DFT results

When an isolated Zn solute atom in Mo4N3 (space group Imm2, orthorhombic) is calculated with r²SCAN, the enthalpy of dissolution per Zn atom is 0.99 eV, the Zn solution enthalpy at saturation is 1.16 eV and the Zn-induced volume change per dopant atom is -0.3 Å3. We ran r²SCAN on SmMo6Se4S4 (space group P1) and found that its ρ_calc is 6.38 g/cc and its energy relative to competing phases is 10 meV atom⁻¹. When PdIn24As7Se24 (space group P1, triclinic) is calculated with r2SCAN+rVV10, the ρ_calc is 5.46 g/cc, the energy relative to competing phases is 56 meV atom⁻¹ and the E_coh is 3.29 eV per atom. When the (001) surface of Pd4Cu (space group I4/mmm, tetragonal) is calculated with r²SCAN, the surface energy is 1.7 J/m². When Li2SrSiO4 (space group P3_121, trigonal) is calculated with r²SCAN, the computed minimum direct band gap is 5.58 eV. Measurements on Lu2V2O7 (Fd-3m) find an ordered moment of 0.97 μB (powder, for V, 5 K, SQUID saturation moment per V) and a net moment of 0.176 μB/atom (at 5 K, by magnetisation measurements, on a polycrystal). When Lu2V2O7 (space group P-1, triclinic) is calculated with r2SCAN+U, the maximum local magnetic moment is 1.24 μB, the spontaneous magnetization is 0.15 T and the E(lowest non-FM order) − E(FM) is 1 meV per magnetic atom. When CaV2O6 (space group C2/m, monoclinic) is calculated with r²SCAN, the modulus of rigidity is 43 GPa and the Young modulus is 105 GPa. When Ba2ZnTeO6 (space group R-3m, rhombohedral) is calculated with r²SCAN, the volume is 14 Å3/atom. When an isolated Ni solute atom in Hf5N4 (space group R-3m, rhombohedral) is calculated with r²SCAN, the enthalpy of dissolution per Ni atom is 0.69 eV, the Ni solution enthalpy at saturation is 1.51 eV and the Ni-induced volume change per dopant atom is 10.7 Å3. When a neutral missing N atom in Pr2CrN3 (space group Immm, orthorhombic) is calculated with r2SCAN+rVV10 (remark: 4f moments left out), the vacancy-induced change in total magnetic moment is 3.96 μB. When the (01-18) surface of HfTi2C2 (space group R-3m) is calculated with r²SCAN, the surface energy is 1.9 J/m². When Pd5Ge2 (space group P4/mmm) is calculated with r²SCAN, the magnetic moment is 0.0 μ_B/atom. When AgCu7Ga8O16 (space group P1) is calculated with DD-r2SCANH with spin-orbit coupling, the computed VBM–CBM gap is 1.9 eV. Measurements on Ag5Cd8 (I-43m) find a volume of 19.00 Å³/atom (diffraction). When Ag5Cd8 (space group I-43m, cubic) is calculated with r2SCAN+rVV10, the volume is 19 Å3/atom. When Ba3AlP3 (space group Cmce, orthorhombic) is calculated with the study of doping limits (r2SCAN, against HSE06's band edges), the upper limit of the Fermi level under n-type doping, measured down from the CBM is -0.34 eV and the VBM-referenced Fermi energy at the hole-doping limit is -0.04 eV. When Mg3Co3(AsO4)4 (space group P2_1/c, monoclinic) is calculated with r2SCAN+U, the modulus of rigidity is 40 GPa and the Young modulus is 100 GPa.